Simulation summary

Compound; Space group; System; observed; Functional; Remark; Volume [Å³/atom]
hexagonal Mn6GaBi; P-6m2, No. 187; -; -; DFT-PBE; -; 13.6
monoclinic Ni4SiGe3; Pm, No. 6; ε_biax = +3% in the (001) plane; -; MACE-MPA-0 (machine-learned potential); -; 13.6
monoclinic Pb2CGe; Cm, No. 8; ε_biax = -2% in the (100) plane; -; PET-MAD-S 1.6 (machine-learned potential); -; 23.9
cubic Co6MnO8; Fm-3m, No. 225; -; -; PET-OMat-S (machine-learned potential); not the ground state; 10.4
trigonal NbMoS3Se; P3m1, No. 156; under 1.5 GPa pressure; -; PBE+D3(BJ); -; 18.1
tetragonal Li6NCl3; I4/m, No. 87; -; -; DFT-r2SCAN; -; 15.5
hexagonal MoNbTe4; P-6m2, No. 187; -; -; rev-vdW-DF2; -; 25.9
orthorhombic SrCaSi; Pnma, No. 62; -; volume = 30.63 Å³/atom (diffraction); PET-OMAD-S (machine-learned potential); -; 29.2
wurtzite ZnSe; P63mc; -1.5% biaxial strain in the (0001) plane; unstrained ZnSe (P63mc): volume = 22.39 Å³/atom (diffraction); PET-MAD-S 1.6 (machine-learned potential); -; 22.3
WC-type zirconium monotelluride; -; ε_biax = -0.75% in the (0001) plane; unstrained ZrTe (P-6m2): volume = 23.63 Å³/atom (diffraction); MACE-MPA-0 (machine-learned potential); -; 23.2
cubic TiO2 (titanium dioxide); Fd-3m, No. 227; -; TiO2 (P42/mnm): volume = 10.40 Å³/atom (diffraction); DFT-r2SCAN; -; 24.2
rhombohedral Ta4CrC5; R-3m, No. 166; ε_biax = -0.5% in the (10-10) plane; -; PET-OMat-S (machine-learned potential); -; 10.7